Calculated properties

InO6TlZr2 (Amm2, orthorhombic) by GGA-PBE -> calculated energy band gap 0.95 eV
Fe6NiPt (P4/mmm, tetragonal), -0.5% uniaxial strain along [100] by SevenNet-0 (machine-learned potential) -> E_strained − E_unstrained 0.124 meV atom⁻¹, uniaxial stress σ (positive in tension) -0.634 GPa
Ag2KPS4 (I-42m, tetragonal), +3% biaxial strain in the (100) plane, other dimensions held by GGA-PBEsol (remark: without LO-TO splitting) -> ω_max(Γ) 496 cm⁻¹
Ga2TaNbN4 (P-6m2), P-6m2 order with 40% unlike pairs by GGA-PBE -> unit-cell parameter a 2.985 Å, unit cell dimension c 10.61 Å, density 9.519 g/cc, average nearest-neighbor distance ⟨dNN⟩ 2.147 Å
Ag2CO3 (P21/m), +4.5% biaxial strain in the (100) plane by GGA-PBEsol (remark: without LO-TO splitting) -> ω_max(Γ) 1479 cm⁻¹
NiAs-type SV (P63/mmc, hexagonal) by SevenNet-0 (machine-learned potential) -> cell volume per atom 13.3 A^3/atom [measured: volume = 14.21 Å³/atom (diffraction)]
GeMnSb2Se4Te (Cm, monoclinic) by GGA-PBE -> magnetization M 0.55 μB/atom
Sr2TiMnO6 (P4/mmm) by GGA-PBE (remark: not the ground state; doubtful) -> density of states within about 0.2 eV of the Fermi energy 0.074 states/eV per atom, spin polarisation in the vicinity of the Fermi level 95.30 %
AgCo3 (Pmmm, orthorhombic), -3% biaxial strain in the (001) plane by GGA-PBEsol -> calculated energy band gap 0.00 eV
GaInTe2 (R3m, rhombohedral) by PBE+D3(BJ) (remark: doubtful: the gap is so narrow that the bands may be crossed or inverted) -> calculated energy band gap 0.07 eV
AlN2Sc (R3m, rhombohedral) by RPBE -> cell volume per atom 12.8 A^3/atom
MnNiSiV (F-43m, cubic), at 16 GPa by rev-vdW-DF2 -> magnetization M 0.28 μB/atom
PtReS4 (P2/m, monoclinic), at 2 GPa by rev-vdW-DF2 -> unit-cell parameter a 4.973 Å, b lattice parameter 3.312 Å, unit cell dimension c 6.329 Å, density 8.124 g/cc, average nearest-neighbor distance ⟨dNN⟩ 2.386 Å, min. Re–1NN distance 2.376 Å
Hf2O7SSi2 (Cm, monoclinic), +3.6% shear strain between [100] and [010] by r2SCAN meta-GGA -> E_strained − E_unstrained 2.669 meV atom⁻¹, shear stress 1.956 GPa
InN3Y2 (Immm, orthorhombic) by PET-MAD-S 1.6 (machine-learned potential) -> softest optical mode frequency at q = 0 (negative if unstable) 109.0 cm⁻¹
Cs2O12SrV4 (P4/mmm, tetragonal) by r2SCAN meta-GGA -> cell volume per atom 18.6 A^3/atom [measured: volume = 18.41 Å³/atom (diffraction)]
O3PbZr (Pm-3m, cubic), at 5 GPa by PET-MAD-S 1.6 (machine-learned potential) (remark: without LO-TO splitting) -> ω_max(Γ) 591 cm⁻¹
R8 Si, +1% biaxial strain in the (0001) plane, other dimensions held by SCC-DFTB (tight binding) -> E_strained − E_unstrained 2.810 meV atom⁻¹, mean in-plane normal stress in the tension-positive convention 2.430 GPa
AgAu2CuSn2 (Cmcm, orthorhombic), +2.4% biaxial strain in the (001) plane, other dimensions held by GGA-PBEsol (remark: doubtful) -> E_strained − E_unstrained 15.20 meV atom⁻¹
BaHfO9Si3 (P-6c2, hexagonal) by r2SCAN meta-GGA -> unit-cell parameter a 6.763 Å, unit cell dimension c 10.01 Å, density 4.556 g/cc, average nearest-neighbor distance ⟨dNN⟩ 1.733 Å [measured: a = 6.773, c = 10.005 Å (diffraction)]
GeN8Si5 (Pm, monoclinic), -3.6% biaxial strain in the (100) plane by r2SCAN meta-GGA (remark: without LO-TO splitting) -> ω_max(Γ) 1123 cm⁻¹
CdCu2MgO4 (R3m, rhombohedral) by vdW-DF-C09 -> magnetization M 0.00 μB/atom
F4MgSn (Pmn21, orthorhombic), on the lattice of MgGeF4 by HSE06@PBE -> calculated energy band gap 4.46 eV
TaNb2VO10 (Pm), +1.5% uniaxial strain along [100] by MS2 -> calculated Eg^dir 2.374 eV
CoFe3Ni2 (Pmmm, orthorhombic), at 2.5 GPa by GGA-PBEsol -> magnetization M 1.76 μB/atom
HfNZr (Pmn21, orthorhombic) by MACE-MPA-0 (machine-learned potential) -> softest optical mode frequency at q = 0 (negative if unstable) 55.99 cm⁻¹
Cr3MoO12 (Pmm2) by GGA-PBEsol -> density 3.359 g/cc, average nearest-neighbor distance ⟨dNN⟩ 1.684 Å, unit-cell parameter a 4.939 Å, b lattice parameter 9.883 Å, unit cell dimension c 4.497 Å, average distance from the Cr site to its 5 nearest neighbors 1.733 Å
TaNbNi6 (Pmm2) by SevenNet-l3i5 (machine-learned potential) -> Voigt–Reuss–Hill shear modulus 56.65 GPa, Young's modulus E in the Hill approximation 155.7 GPa, Poisson's ratio (Voigt–Reuss–Hill average) 0.374, speed of sound (longitudinal, polycrystalline) 5.172 km/s, transverse wave speed cT in a polycrystalline solid 2.321 km/s, θD from the mean sound velocity 337.1 K
CsHgSbSe3 (Cmc21, orthorhombic), -2% biaxial strain in the (100) plane by PBE0@PBE -> calculated Eg^dir 2.372 eV [measured: unstrained CsHgSbSe3 (Cmcm): band gap = 1.6 eV (powder, diffuse reflectance)]
Sn2OH2 (C2/m) by rev-vdW-DF2 -> softest optical mode frequency at q = 0 (negative if unstable) 37.20 cm⁻¹
FeMnPt6 (P4/mmm, tetragonal), +1.5% uniaxial strain along [110] by GGA-PBEsol -> calculated energy band gap 0.00 eV
Br2PRb5 (P4/mmm, tetragonal) by PBEsol+D3(BJ) -> calculated energy band gap 0.43 eV